{"formula": "rhombohedral TeSe2", "sg": "R-3m", "xc": "r2SCAN+rVV10", "calculated least direct gap [eV]": 0.23, "calculated band gap with spin-orbit coupling [eV]": 0.10}
{"formula": "orthorhombic SrAg2GeSe4", "sg": "I222", "xc": "r2SCAN+rVV10", "calculated least direct gap [eV]": 0.24}
{"formula": "Cu2Al2Te3S", "sg": "C2", "xc": "r2SCAN+rVV10", "calculated least direct gap [eV]": 1.42, "calculated band gap with spin-orbit coupling [eV]": 1.35}
{"formula": "rhombohedral FeAlF6", "sg": "R-3", "xc": "r2SCAN+U", "calculated least direct gap [eV]": 4.22}
{"formula": "tetragonal Sr2TaMoO6", "sg": "I4/m", "xc": "r2SCAN+U", "calculated least direct gap [eV]": 2.63, "calculated band gap with spin-orbit coupling [eV]": 2.21}
{"formula": "tetragonal KNaPrTaO5", "sg": "P4/nmm", "xc": "DFT (r2SCAN)", "remark": "4f levels left out", "calculated least direct gap [eV]": 3.86, "calculated band gap with spin-orbit coupling [eV]": 3.86, "calculated least direct gap with spin-orbit coupling [eV]": 3.86}
{"formula": "monoclinic Na2Ni3(PO4)2(OH)2", "sg": "C2/m", "xc": "r2SCAN+U", "calculated least direct gap [eV]": 4.05}
{"formula": "trigonal ordered CdTe0.8Se0.2", "sg": "P3m1", "xc": "r2SCAN+rVV10", "calculated least direct gap [eV]": 0.77, "calculated band gap with spin-orbit coupling [eV]": 0.52, "experiment": "CdTe0.8Se0.2 (alloy, F-43m): band gap = 1.43 eV (photoluminescence)"}